Computed values

PET-MAD-S 1.6+D3(BJ) (machine-learned potential) gives defect chalcopyrite mercury gallium sulfide (I-4) an average lattice thermal conductivity at 300 K of 2.459 W/mK, a κL (⊥ c, 300 K) of 2.510 W/mK, a lattice thermal conductivity in the c direction at 300 K of 2.357 W/mK and a lattice thermal conductivity (κxx + κyy + κzz)/3 at 300 K with one isotope per element of 2.478 W/mK.
PET-OMAD-S (machine-learned potential) gives dilithium oxide (Fm-3m) (at 2 GPa) an average lattice thermal conductivity at 300 K of 21.62 W/mK and a lattice thermal conductivity (κxx + κyy + κzz)/3 at 300 K with one isotope per element of 22.37 W/mK.
In experiments on unstrained SrCl2 (Fm-3m), the thermal conductivity is 2.2074 W/(m K) (ceramic, 299.01 K, hot pressed with 3 vol% TiO2, corrected for TiO2 and radiation, radial heat flow) and the thermal conductivity is 2.3 W/(m K) (300 K). PET-OMat-S (machine-learned potential) predicts that fluorite-type SrCl2 (Fm-3m) (-1.5% uniaxial strain along [111]) has an average lattice thermal conductivity at 300 K of 1.954 W/mK, a κL (⊥ c, 300 K) of 1.893 W/mK, a lattice thermal conductivity in the c direction at 300 K of 2.077 W/mK and a lattice thermal conductivity (κxx + κyy + κzz)/3 at 300 K with one isotope per element of 1.963 W/mK.
PET-MAD-S 1.6 (machine-learned potential) gives Ga2ScInN4 (R-3m) an average lattice thermal conductivity at 300 K of 4.999 W/mK, a κL (⊥ c, 300 K) of 5.558 W/mK, a lattice thermal conductivity in the c direction at 300 K of 3.880 W/mK and a lattice thermal conductivity (κxx + κyy + κzz)/3 at 300 K with one isotope per element of 5.011 W/mK.
PET-OMAD-S (machine-learned potential) gives half-Heusler ScPdSb (at 1.5 GPa) an average lattice thermal conductivity at 300 K of 13.64 W/mK and a lattice thermal conductivity (κxx + κyy + κzz)/3 at 300 K with one isotope per element of 13.91 W/mK.
As measured, BN (cubic, F-43m) at ambient pressure has a thermal conductivity of 6 W/(cm K) (polycrystal). PBEsol predicts that c-boron nitride (at 16 GPa) has an average lattice thermal conductivity at 300 K of 1097 W/mK and a lattice thermal conductivity (κxx + κyy + κzz)/3 at 300 K with one isotope per element of 2228 W/mK.
PET-OMAD-S+D3(BJ) (machine-learned potential) predicts that In2AlN3 (P-3m1) (shear strain of +1.5% between the [0001] and [11-20] directions) has an average lattice thermal conductivity at 300 K of 9.430 W/mK, a κL (⊥ c, 300 K) of 9.528 W/mK, a lattice thermal conductivity in the c direction at 300 K of 9.233 W/mK and a lattice thermal conductivity (κxx + κyy + κzz)/3 at 300 K with one isotope per element of 9.438 W/mK.
Measurements on CdS (P63mc) at ambient pressure find a thermal conductivity of 0.2 W/(cm K) (300 K). PBEsol predicts that cubic cadmium monosulfide (F-43m) (at 2 GPa) has an average lattice thermal conductivity at 300 K of 12.21 W/mK and a lattice thermal conductivity (κxx + κyy + κzz)/3 at 300 K with one isotope per element of 12.80 W/mK.
PET-OMAD-S+D3(BJ) (machine-learned potential) predicts that defect chalcopyrite HgAl2Se4 has an average lattice thermal conductivity at 300 K of 1.976 W/mK, a κL (⊥ c, 300 K) of 2.031 W/mK, a lattice thermal conductivity in the c direction at 300 K of 1.865 W/mK and a lattice thermal conductivity (κxx + κyy + κzz)/3 at 300 K with one isotope per element of 1.994 W/mK.
PET-OMat-S (machine-learned potential) gives CdZn2S2Se (I-4m2) an average lattice thermal conductivity at 300 K of 11.80 W/mK, a κL (⊥ c, 300 K) of 12.70 W/mK and a lattice thermal conductivity (κxx + κyy + κzz)/3 at 300 K with one isotope per element of 12.27 W/mK.
Measurements on BAs (F-43m) find a thermal conductivity of 1300 W/(m K) (zincblende, single crystal, 298 K). PET-OMat-S (machine-learned potential) predicts that cubic boron monoarsenide (F-43m) has an average lattice thermal conductivity at 300 K of 1064 W/mK and a lattice thermal conductivity (κxx + κyy + κzz)/3 at 300 K with one isotope per element of 1207 W/mK.
PET-OMat-S (machine-learned potential) predicts that CaMg2As2 (P-3m1) (at 4 GPa) has an average lattice thermal conductivity at 300 K of 7.639 W/mK, a κL (⊥ c, 300 K) of 7.772 W/mK, a lattice thermal conductivity in the c direction at 300 K of 7.372 W/mK and a lattice thermal conductivity (κxx + κyy + κzz)/3 at 300 K with one isotope per element of 7.727 W/mK.